## anatase-type zirconium(IV) oxide
MACE-MPA-0 (machine-learned potential) results
volume: 15.0 Å³/atom
measured: ZrO2 (P21/c): volume = 11.73 Å³/atom (298 K, diffraction)

## MgAlGaO4 (space group Imma)
DFT-LDA results
volume: 9.8 Å³/atom

## zirconium(IV) carbide (space group Fm-3m), using the ZrN cell parameters
DFT (PBEsol) results
mean distance to the nearest neighbour: 2.272 Å
mean distance from the C site to its 6 nearest neighbours: 2.272 Å

## rhombohedral germanium(II) selenide (space group R3m)
DFT-LDA results
calculated smallest direct gap: 0.244 eV
measured: GeSe (orthorhombic layered, Pnma): smallest direct gap = 1.21 eV (300 K, photoreflectance)

## CdCu3SnSiO8 (space group R3m), biaxially strained by -3% in the (0001) plane
DFT (PBEsol) results
strain normal to the (0001) plane: 3.983 %

## RuRh (space group C2), +1% biaxial (010) strain at constant perpendicular cell length
DFT-LDA results
density of states within about 0.2 eV of the Fermi level: 1.007 states/eV per atom

## alpha-MgCl2 (space group R-3m)
PBE+D3(BJ) results
remark: without LO-TO splitting
highest zone-center phonon: 348 cm-1

## rock-salt scandium monobismuthide, -0.5% uniaxial strain parallel to [111]
r2SCAN meta-GGA results
density of states within about 0.2 eV of the Fermi level: 0.153 states/eV per atom
mean Fermi velocity: 6.317 10⁵ m/s
energy relative to the unstrained cell: -0.008 meV/atom
uniaxial stress, positive in tension: -0.317 GPa

## YHf2Zr (space group Pmm2), +2.4% uniaxial strain parallel to [001]
PET-MAD-S 1.6 (machine-learned potential) results
lowest optical phonon at the zone centre (negative if imaginary): 71.25 cm⁻¹

## CoPt (space group P63/mmc), spin-unpolarized
TPSS results
density of states within about 0.4 eV of the Fermi level: 2.207 states/eV per atom

## CdHgS2 (space group P3m1), biaxially strained by +2.4% in the (10-10) plane
r2SCAN meta-GGA results
volume: 26.3 Å³/atom

## Ge5SiN8 (space group Pm), +2% uniaxial strain parallel to [001]
DFT (PBE) results
electron effective mass: 0.27 m_e

## NaMnAs (space group P4/nmm)
DFT (PBE) results
lattice constant a: 4.106 Å
lattice constant c: 7.098 Å
density: 4.243 g/cm³
mean distance to the nearest neighbour: 2.714 Å
shortest distance from Na to its first shell of neighbours: 3.081 Å
longest distance from Na to its first shell of neighbours: 3.570 Å
measured: a = 4.199 Å (powder, 14 K, neutron diffraction), density = 4.09 g/cm³ (Cu2Sb type, measured density)

## wurtzite AlP (space group P63mc)
DFT (PBE) results
density: 2.299 g/cm³
mean distance to the nearest neighbour: 2.384 Å
lattice constant a: 3.890 Å
lattice constant c: 6.386 Å
shortest distance from Al to another atom: 2.384 Å
measured: AlP (cubic, F-43m): density = 2.4 g/cm³ (300 K)

## Cd3ZnS4 (space group Cm), -2.4% uniaxial strain parallel to [100]
r2SCAN meta-GGA results
longest distance from Cd to its first shell of neighbours: 2.570 Å
mean transverse strain: 0.868 %

## MgInAlO4 (space group R3m)
PBE0 results
calculated smallest direct gap: 4.970 eV

## Ag5CuSn2 (space group Pm), +1% uniaxial strain along [001], other dimensions held
DFT (PBEsol) results
mean distance to the nearest neighbour: 2.855 Å
shortest distance from Ag to its first shell of neighbours: 2.817 Å
longest distance from Ag to its first shell of neighbours: 3.049 Å

## cerium tritelluride, sheet, strained -2% along both in-plane axes
DFT-LDA results
mean distance to the nearest neighbour: 3.070 Å
height between the outermost atoms: 9.028 Å
shortest distance from Te to its first shell of neighbours: 3.001 Å
longest distance from Te to its first shell of neighbours: 3.254 Å

## B20 cobalt monosilicide
PBE0 results
calculated band gap: 0.00 eV

## ZnSnN2 (space group R3m), at 3 GPa
PET-MAD-S 1.6 (machine-learned potential) results
volume: 13.3 Å³/atom

## Cd6S3Se2Te (space group P31m), +3% uniaxial strain along [1-100]
DFT (PBE) results
volume: 29.1 Å³/atom

## NaFeSn2O6 (space group C2/c), biaxially strained by +1.6% in the (001) plane
optB88-vdW results
remark: not the ground state
magnetic moment: 0.50 μB/atom

## B2 ScRu (space group Pm-3m)
r2SCAN meta-GGA results
volume: 16.4 Å³/atom
measured: volume = 16.43 Å³/atom (diffraction)

## SnZrO3 (space group Pm-3m), starting from the Pm-3m structure
DFT (PBEsol) results
volume: 14.1 Å³/atom

## Ta3VO10 (space group Pm)
LAK results
remark: doubtful: it includes the strain energy of another functional's geometry
formation energy: -2.98 eV/atom

## La2Sb (space group I4/mmm)
MACE-MPA-0 (machine-learned potential) results
formation energy: -0.92 eV/atom
measured: formation enthalpy = -293.8 kJ/mol (300 K, direct-reaction isoperibol calorimetry)

## InAlPAs (space group Pmm2), biaxially strained by -3% in the (001) plane
DFT (PBEsol) results
lattice constant a: 3.946 Å
lattice constant b: 3.972 Å
lattice constant c: 5.956 Å
density: 4.406 g/cm³
mean distance to the nearest neighbour: 2.427 Å
shortest distance from P to its first shell of neighbours: 2.375 Å

## LuYCo4 (space group F-43m), spins ferromagnetic
DFT (PBEsol) results
remark: doubtful: it includes the strain energy of another functional's geometry
formation energy: -0.23 eV/atom

## Sb2Te (space group P4/nmm)
MACE-MPA-0 (machine-learned potential) results
remark: doubtful: it includes the strain energy of another functional's geometry
formation energy: 0.18 eV/atom

## zirconium(IV) selenide (space group Fm-3m)
DFT (PBEsol) results
remark: without LO-TO splitting
highest zone-center phonon: 160 cm-1

## RuAl2 (space group I4/mmm), -1% uniaxial strain parallel to [100]
DFT (PBE) results
remark: without LO-TO splitting
highest zone-center phonon: 440 cm-1

## yttrium platinum antimonide (space group F-43m), biaxially strained by -2% in the (001) plane
r2SCAN+SOC results
lowest optical phonon at the zone centre (negative if imaginary): 130.3 cm⁻¹